| Formula | Space group | Case | lab value | Theory | Remark | EA [eV] |
|---|---|---|---|---|---|---|
| MgSiO3 (magnesium metasilicate) | #12 | (100)-oriented surface, 5.2 Å thick layer | - | LDA | - | 3.85 |
| Mg5ZnO6 (magnesium zinc oxide) | #65 | (010)-oriented surface, 6.3 Å thick layer | - | r²SCAN | - | 1.65 |
| PdSeO3 (palladium selenite) | - | freestanding sheet | - | LDA | - | 4.65 |
| Cu2S (copper(I) sulfide) | - | film, in (001) orientation,, ~8 Å thick, outermost Cu replaced by Ag | - | GGA-PBEsol | - | 3.38 |
| (11-20) ordered Ga0.6Al0.4P surface | #160 | 3.9 Å thick layer | - | HSE06+D3(BJ) | - | 3.50 |
| alpha-TiNBr | Pmmn | sheet, 2 layers | - | RPBE | - | 5.36 |
| (11-20) anti-CdCl2-type cesium oxide surface | #166 | 6.2 Å thick layer | Cs2O (R-3m): electron affinity 0.6 eV (n-type) | SCAN | - | 1.26 |
| As1 P1 Se10 Ti2 Tl2 | #8 | freestanding sheet, 2 ML | - | rev-vdW-DF2 | - | 5.00 |
| (11-20) ordered Cd0.5Zn0.5S surface | #160 | 3.9 Å thick layer | - | HSE06@PBE | - | 3.36 |
| YScN2 (yttrium scandium nitride) | #123 | (110)-oriented surface, 11.8 Å thick layer | - | r²SCAN | - | 2.88 |
| (001) NaCl-type tin selenide surface | - | 8.9 Å thick layer | SnSe (orthorhombic (GeS-type, Pnma)): electron affinity 4.03 eV ((100) face, photoemission plus optical absorption) | HSE06 | doubtful: the step to a band edge, which was taken from another method's bands, may not hold here | 3.60 |
| cubic potassium hexabromoplatinate(IV) | - | (111)-oriented surface, 18.3 Å thick layer | - | LDA | - | 5.35 |
| CdCl2 | R-3m | sheet, 3 layers | - | PBE+D3 | - | 4.36 |
| SnSe2 (tin diselenide) | #227 | (001)-oriented surface, 5.5 Å thick layer | SnSe2 (P-3m1): electron affinity 5.18 eV (n-type) | PBEsol+D3(BJ) | - | 4.72 |
| ordered Ga0.5Al0.5Te | - | freestanding sheet | - | optB86b-vdW | doubtful | 3.49 |
| Ta2O5 (tantalum pentoxide) | #59 | (010)-oriented surface, 13.1 Å thick layer | Ta2O5 (phase not stated): electron affinity 3.3 eV | r²SCAN | - | 4.36 |
| ordered Ga0.5Al0.5N | - | film, in (11-20) orientation,, ~8 Å thick, outermost Ga replaced by Sc | - | LDA | - | 2.22 |
| (110) theta-alumina surface | #12 | 11.4 Å thick layer | Al2O3 (amorphous): electron affinity 3 eV | GGA-PBE | - | 3.15 |
| (0001) ordered Sn0.5Ge0.5 surface | #166 | 7.1 Å thick hydrogen-passivated film | - | GGA-PBE | - | 4.53 |
| (0001) alpha-quartz silica surface | - | 7.3 Å thick layer | SiO2 (amorphous): electron affinity 0.9 eV (300 K, approximate) | HSE06@PBE | - | 4.34 |
| LiSbO3 (lithium antimonate) | #148 | (11-20)-oriented surface, 5.2 Å thick layer | - | r2SCAN+D3(BJ) | - | 4.70 |
| GaAlP2 | Pmc21 | (010) surface, 20.2 Å film | - | PBE+D3 | - | 3.96 |
| In2GaP3 (indium gallium phosphide) | #119 | (100)-oriented surface, 6.1 Å thick layer | - | GGA-PBE | - | 4.67 |
| rhombohedral bismuth selenide | - | freestanding sheet, 3 ML | - | PBE+D4 | - | 5.11 |